How well do first-principles methods describe MoO2(HPO4)·H2O (P21/m)?

Volume: calculated: r2SCAN+rVV10 11.46 Å³/atom; r2SCAN+D4 11.56 Å³/atom | lab: 11.65 Å³/atom (diffraction)